Calculated properties

| formula | symmetry | case | theory | remark | result | lab value |
|---|---|---|---|---|---|---|
| orthorhombic MnNi2 | Cmmm | - | DFT-r2SCAN | the magnetic order is undecided | maximum local magnetic moment 3.55 μB; J_s 1.65 T; unsigned degree of spin polarisation at E_F 47 %; E(lowest non-FM order) − E(FM) 3 meV per magnetic atom | - |
| tetragonal BaSr2AlO4F | I4/mcm | - | strained cells' levels (r2SCAN, without spin-orbit coupling) | - | electron DP constant 1.2 eV | - |
| orthorhombic TaI2Cl2 | Immm | - | HSE06+D3 | - | calculated band gap E_g 2.0 eV | - |
| hexagonal Sc3Al | P6_3/mmc | - | r2SCAN, for the best-conducting or the mean polarisation | above a zero of ε1 at 0.62 eV that is too damped to count | lowest plasmon energy for the electric field along the most conductive direction or averaged over directions 13.86 eV | - |
| PrPa2O6 | P-3m1 | - | DFT-r2SCAN | 4f moments left out; the magnetic order is undecided | maximum local magnetic moment 0.38 μB; J_s 0.09 T; unsigned degree of spin polarisation at E_F 100 %; E(lowest non-FM order) − E(FM) 0.0 meV per magnetic atom | - |
| Hg4Te2SeS | I-42m | - | r2SCAN+rVV10 | only rough, in a semimetal | plasma frequency anisotropy ω_p,mid/ω_p,max along the principal axes 1 | - |
| orthorhombic Hf2N2S | Immm | - | strained cells' stresses (r2SCAN+rVV10) | - | longitudinal elastic stiffness given to AMSET 243 GPa | - |
| monoclinic CaMg(AsO4)F | C2/c | - | DFT-HSE06 | - | calculated smallest direct gap 6.33 eV; calculated band gap including spin-orbit coupling 6.33 eV; volumetric mass density 3.76 g/cm3; energy relative to the most stable decomposition products -25 meV per atom | density = 3.77 g/cm³ (tilasite, measured specific gravity) |
| wurtzite-derived Mg2SbN3 | - | temperature: 300 | DFT-HSE06 | - | κ_ph at 300 K along the most thermally conductive direction, from the BTE at the HSE06 level 48.16 W/m·K; isotopically pure mean κ_L at 300 K (HSE06, BTE) 43.17 W/m·K; proportion of heat-carrying phonon scattering due to 4-phonon interactions at 300 K (Peierls-Boltzmann equation, HSE06 hybrid functional) 2.3 %; HSE06 BTE mean free path Λ_50 at 50% thermal conductivity accumulation at 300 K 295.2 nm; BTE-calculated a-axis lattice thermal conductivity κ_L at T = 300 K at the HSE06 level 38.06 W/m·K; κ_L along b at 300 K (BTE, HSE06) 38.87 W/m·K | - |
| rhombohedral ordered In1.5Ga0.5O3 | R3 | temperature: 900, bands: hse06, carriers: electrons, doping: 19 | strained cells' levels (r2SCAN, without spin-orbit coupling) | - | electron DP constant 6.7 eV | - |
| orthorhombic ZrSnS3 | Pnma | - | HSE06+D3 | - | mean atomic volume 23 Å^3/atom | volume = 23.63 Å³/atom (295 K, diffraction) |
| zinc-blende MgSe | - | temperature: 300, mass of: Mg, mass: 112.4 | Boltzmann equation in r2SCAN+rVV10, with Mg's mass set to 112.4 | - | off-diagonal share of the phonon thermal conductivity at 300 K from r2SCAN Boltzmann transport with one atomic species assigned a different mass 1.00 %; four-phonon scattering fraction for heat-carrying modes at 300 K from the Boltzmann transport equation with r2SCAN and an altered atomic mass for one element 13.0 %; mean free path Λ_50 at which the normalized cumulative κ_lat reaches 0.5 (r²SCAN BTE, one element's mass modified, T = 300 K) 100.2 nm; κ_ph,a (300 K, r2SCAN BTE, modified mass for one atomic species) 13.80 W/m·K; b-axis lattice thermal conductivity at 300 K (BTE, r2SCAN) with the atomic mass of one element changed 13.80 W/m·K; c-axis lattice thermal conductivity at 300 K from the Boltzmann transport equation in r2SCAN with the atomic mass of one element altered 13.80 W/m·K | - |
| Bi2Ge3O9 | P63/m | - | an optimally tuned hybrid with spin-orbit coupling | - | calculated band gap E_g 5.2 eV | - |
| LaY3S6 | R-3 | - | r2SCAN+rVV10 | - | phonon thermal conductivity κ_ph in the direction where it is highest, from the Boltzmann equation with r2SCAN at 300 K 2.42 W/m·K | - |
| cubic BaAuSi | P2_13 | - | DFT-r2SCAN | - | heat of formation -0.7 eV/atom | - |
| orthorhombic TlPr3O6 | Cmc2_1 | (110) facet | DFT-r2SCAN | 4f levels left out | E_vac − E_VBM 5.3 eV | - |
| monoclinic SrCu(TeO3)2 | C2/c | - | r2SCAN+U | without scattering by spins | a-axis lattice thermal conductivity κ_lat at 300 K (r2SCAN+U, phonon BTE) 1.77 W/m·K; lattice thermal conductivity along the b axis at 300 K (BTE, r2SCAN+U) 3.19 W/m·K; r²SCAN+U Boltzmann transport lattice thermal conductivity κ_lat along [001] at 300 K 2.22 W/m·K; largest principal value of the r2SCAN+U BTE lattice thermal conductivity tensor at 300 K 3.19 W/m·K; directionally averaged isotopically pure lattice thermal conductivity κ_lat at 300 K from the Boltzmann transport equation with r²SCAN+U 2.41 W/m·K | - |
| cubic AcFeO3 | Pm-3m | - | r2SCAN+U | - | modulus of rigidity 103 GPa; modulus of elasticity 261 GPa | - |
| tetragonal AgZnGaS3 | I-42d | - | DFT-r2SCAN | - | modulus of rigidity 26 GPa; modulus of elasticity 69 GPa | - |
| tetragonal BeCdSn2P4 | I-4 | - | r2SCANh | without LO-TO splitting | ω_max(Γ) 523 1/cm | - |
| rhombohedral MgVO2 | R-3m | - | r2SCAN+U, with HSE06's ε∞ | - | highest Γ-point phonon frequency including LO–TO splitting 694 1/cm; largest principal refractive index 2.08 | - |
| monoclinic HfVO4 | C2/m | - | DFT-r2SCAN | the magnetic order is undecided | net magnetization 0.0 Bohr magnetons per atom | - |
| Rb2SiAs2 | Ibam | - | phonons at Γ and the response to a field (r2SCAN) | - | relative permittivity ε_r (static, AMSET input) 9.1; ħω_po 16 meV | - |
| orthorhombic Sc6Fe2Cd | Immm | (100) facet | DFT-r2SCAN | - | E_vac − E_F 2.9 eV | - |
| monoclinic double perovskite Lu2NiMnO6 | - | - | DFT-HSE06 | without scattering by spins | BTE-calculated a-axis lattice thermal conductivity κ_L at T = 300 K at the HSE06 level 6.07 W/m·K; κ_L along b at 300 K (BTE, HSE06) 6.33 W/m·K; BTE-predicted c-direction phonon thermal conductivity κ_ph at 300 K in HSE06 5.54 W/m·K; isotopically pure mean κ_L at 300 K (HSE06, BTE) 6.04 W/m·K; κ_ph at 300 K along the most thermally conductive direction, from the BTE at the HSE06 level 6.33 W/m·K | - |
| trigonal RbK2TbV2O8 | P-3m1 | at: A | r2SCAN+rVV10, harmonic | - | lowest optical phonon frequency ω_opt(Γ) in r2SCAN (< 0 if imaginary) 44 1/cm; largest vibrational wavenumber at the Brillouin-zone centre (r2SCAN, LO shift omitted) 961 1/cm; ω_min at cell-doubling q-points (r2SCAN, negative if imaginary) -32 1/cm; largest-magnitude imaginary frequency in the r2SCAN phonon spectrum (shown as negative, 0 if none) -32 1/cm; r²SCAN maximum phonon frequency ω_max 1002 1/cm; lowest phonon at A (negative if imaginary) by r2SCAN -32 cm⁻¹ | - |
| orthorhombic BaZnGeSe4 | Ama2 | - | DFT-r2SCAN | - | modulus of rigidity 16 GPa; modulus of elasticity 41 GPa | - |
| tetragonal HgBeTe2 | I-42d | temperature: 300, mass of: Hg, mass: 112.4 | Boltzmann equation in r2SCAN+rVV10, with Hg's mass set to 112.4 | - | off-diagonal share of the phonon thermal conductivity at 300 K from r2SCAN Boltzmann transport with one atomic species assigned a different mass 4.18 %; four-phonon scattering fraction for heat-carrying modes at 300 K from the Boltzmann transport equation with r2SCAN and an altered atomic mass for one element 24.4 %; mean free path Λ_50 at which the normalized cumulative κ_lat reaches 0.5 (r²SCAN BTE, one element's mass modified, T = 300 K) 75.1 nm; κ_ph,a (300 K, r2SCAN BTE, modified mass for one atomic species) 2.60 W/m·K; b-axis lattice thermal conductivity at 300 K (BTE, r2SCAN) with the atomic mass of one element changed 2.60 W/m·K; c-axis lattice thermal conductivity at 300 K from the Boltzmann transport equation in r2SCAN with the atomic mass of one element altered 2.20 W/m·K | - |
| tetragonal Zr2Sb | I4/mmm | (001) facet | DFT-r2SCAN | - | surface energy per unit area 1.3 J m⁻² | - |
| tetragonal ScTiAs | P4/nmm | - | DFT-PBEsol | - | modulus of rigidity 66 GPa; modulus of elasticity 166 GPa | - |
| monoclinic ZrNbTe4 | C2/m | - | DFT-r2SCAN | the magnetic order is undecided | net magnetization 0.0 Bohr magnetons per atom | - |
| Fe10Al6B | P-31m | - | DFT-PBEsol | - | average transport spin polarization P (phonon scattering only) 81 %; maximum spin polarization of the phonon-limited current over all directions 84 %; magnitude of the average transport spin polarization (electron–phonon scattering only) 81 %; electron-phonon resistivity at 300 K along the direction of highest conductivity 34.56 uOhm cm | - |